DFT results

crystal & symmetry & case & method & result & measured \\
\hline
MnPtF6 & R-3 & - & r2SCAN+U & mean atomic volume 13.2 Å³ per atom & volume 13.30 Å³/atom (diffraction) \\
SmPd2As2 & I4/mmm & - & the free ion's multiplets & 300 K effective moment of the f-block ion in the free-ion limit 1.6 μB & - \\
SrPt2Si2 & P4/nmm & without spin polarization & r2SCAN & mean atomic volume 18.3 Å³ per atom & - \\
Ni2Fe3F10 & C2/m & - & r2SCAN+U & volumetric mass density 4.34 g/cc; signed distance to the hull of all other phases (positive above) 32 meV/atom & - \\